Simulation summary

orthorhombic MnFe₂CoNi₈ in Pmm2 by r²SCAN -> net magnetic moment μ 1.39 Bohr magnetons per atom
trigonal TaReSe₃Te in P3m1 by LDA -> net magnetic moment μ 0.00 Bohr magnetons per atom
tetragonal MnFeAs in P4/nmm, -1.5% uniaxial strain along [110] by LAK -> net magnetic moment μ 0.00 Bohr magnetons per atom
L12-ordered NiPt₃ by rev-vdW-DF2 -> net magnetic moment μ 0.25 Bohr magnetons per atom
hexagonal CoAg in P-6m2 by WC -> net magnetic moment μ 0.87 Bohr magnetons per atom
Ag2ZnMnF7 in Imma by r²SCAN -> net magnetic moment μ 0.36 Bohr magnetons per atom
SbVTe4 in P-6m2 by SCAN -> net magnetic moment μ 0.19 Bohr magnetons per atom
orthorhombic EuCuZn₄ in Cmmm by PBE+U -> net magnetic moment μ 1.20 Bohr magnetons per atom
FePt3Ni2 in P2/m by WC -> net magnetic moment μ 0.86 Bohr magnetons per atom
Fe3RhN in Pm-3m, +1.6% biaxial strain in the (111) plane by GGA-PBE -> net magnetic moment μ 1.50 Bohr magnetons per atom [experiment: unstrained Fe3RhN (Pm-3m): net moment 1.66 μB/atom (from the saturation magnetisation)]
Ta2NbMoCo8 in P3m1, +0.8% biaxial strain in the (0001) plane by GGA-PBE (remark: doubtful) -> net magnetic moment μ 0.45 Bohr magnetons per atom
tetragonal La₂PtVO₆ in P4/mmm by GGA-PBE -> net magnetic moment μ 0.19 Bohr magnetons per atom
hexagonal ordered VS₁.₅Se₀.₅ in P-6m2, +3% biaxial strain in the (0001) plane, other dimensions held by r2SCAN+rVV10 -> net magnetic moment μ 0.32 Bohr magnetons per atom
monoclinic Co₃PtSiGe in Pm, on the lattice of Co3NiSiGe by GGA-PBE -> net magnetic moment μ 0.24 Bohr magnetons per atom
cubic Ba₂TiRuO₆ in Fm-3m, started as I4/m by HSE (remark: doubtful) -> net magnetic moment μ 0.20 Bohr magnetons per atom
HfVO4 in P21/c by GGA-PBE -> net magnetic moment μ 0.17 Bohr magnetons per atom
tetragonal ordered Mn₃In₀.₅Ga₀.₅C in P4/mmm by WC -> net magnetic moment μ 1.02 Bohr magnetons per atom
Sr3FeN3 in P63/m by PW91 (remark: not the ground state) -> net magnetic moment μ 0.30 Bohr magnetons per atom
rhombohedral MnPtNi₂ in R-3m by LDA (remark: not the ground state) -> net magnetic moment μ 0.62 Bohr magnetons per atom
orthorhombic ordered MoHf₀.₅Ti₀.₅O₄ in Immm, on the lattice of Zr2HfTiO8 by GGA-PBE -> net magnetic moment μ 0.33 Bohr magnetons per atom
trigonal Mn₅Sb₃O₁₄ in P31m by r²SCAN -> net magnetic moment μ 0.73 Bohr magnetons per atom
L10 NiPd in P4/mmm by r²SCAN -> net magnetic moment μ 0.60 Bohr magnetons per atom
rhombohedral FeMn₂SnO₆ in R3 by BLYP (remark: not the ground state) -> net magnetic moment μ 1.19 Bohr magnetons per atom
trigonal ScLuTi₂O₆ in P-3m1 by GGA-PBE -> net magnetic moment μ 0.11 Bohr magnetons per atom